FeRhPdMn (space group I-4m2), at 9 GPa / DFT (PBEsol) / net magnetic moment μ: 0.0 μB/atom
CrRhPtPd (space group P4mm, No. 99), biaxially strained by +3% in the (100) plane / DFT (PBEsol) / net magnetic moment μ: 0.0 μB/atom
copper cobalt tin sulfide (Cu2CoSnS4) (space group Fmm2, No. 42) / DFT (PBEsol) / net magnetic moment μ: 0.0 μB/atom
Eu2HgSeTe2 (space group I4/mmm) / hybrid DFT (HSE06) (remark: doubtful: it relaxed to a cell whose proportions differ from the given one's by over 8%) / net magnetic moment μ: 2.3 μB/atom
FeNi2B (space group Pnma, No. 62) / DFT (PBEsol) / net magnetic moment μ: 0.7 μB/atom
NiVO4 (space group P2/c, No. 13), uniaxial strain ∥ [010]: -1.5% / DFT (PBEsol) / net magnetic moment μ: 0.2 μB/atom
Ta5VPt2 (space group P-4m2, No. 115), alternating spin-up and spin-down (001) planes / DFT (r2SCAN) / net magnetic moment μ: 0.0 μB/atom
CrP2Se6 (space group R3, No. 146), biaxially strained by +1.5% in the (0001) plane / r2SCAN+rVV10 / net magnetic moment μ: 0.2 μB/atom
LiNi5 (space group R32, No. 155) / LAK / net magnetic moment μ: 0.6 μB/atom
Mn3FeSn2F12 (space group C2, No. 5) / PBE0 / net magnetic moment μ: 1.1 μB/atom
FeCo2PtN (space group P4/mmm, No. 123), biaxially strained by +2% in the (001) plane / hybrid DFT (HSE06) / net magnetic moment μ: 1.4 μB/atom
Sr2TiRuO6 (space group Fm-3m, No. 225) / SCAN+rVV10 / net magnetic moment μ: 0.2 μB/atom
RhCo3P (space group Pm-3m, No. 221) / DFT-LDA / net magnetic moment μ: 1.0 μB/atom
MnCo4In3 (space group R-3m, No. 166), biaxially strained by +0.5% in the (0001) plane / hybrid DFT (HSE06) / net magnetic moment μ: 1.3 μB/atom
Mn3Ir4Ga (space group Pmmm), -1.6% biaxial strain in the (001) plane / DFT (PBEsol) (remark: doubtful) / net magnetic moment μ: 0.4 μB/atom
Fe2IrRh3Pt3 (space group Cm, No. 8), biaxially strained by +1% in the (010) plane / DFT (r2SCAN) (remark: not the ground state) / net magnetic moment μ: 0.9 μB/atom
MnCo7 (space group I4/mmm, No. 139) / DFT (PBEsol) / net magnetic moment μ: 1.9 μB/atom
Cr2Te2ClI (space group Pmm2, No. 25) / r2SCAN+rVV10 / net magnetic moment μ: 1.0 μB/atom
CsRb2RhO4 (space group I-4m2), -1% uniaxial strain along [001] / DFT (r2SCAN) / net magnetic moment μ: 0.2 μB/atom
Nb2TiVO8 (space group Cmmm, No. 65) / DFT (r2SCAN) / net magnetic moment μ: 0.2 μB/atom
Ru3CoPtNi (space group P4mm, No. 99), in the Fe3CoPtNi lattice / DFT (r2SCAN) / net magnetic moment μ: 0.4 μB/atom
NiAsO2 (space group P1), spins ferromagnetic / mBEEF / net magnetic moment μ: 0.2 μB/atom
CsVAs2O7 (space group C2, No. 5) / DFT (PBEsol) / net magnetic moment μ: 0.2 μB/atom
CdI2-type iron(II) bromide, parallel spin configuration / r2SCAN+rVV10 / net magnetic moment μ: 1.3 μB/atom; vs measured: FeBr2 (P-3m1): saturation moment per atom 1.416 μB (in a saturating field, 4.2 K, magnetization above the metamagnetic transition at 3.15 T)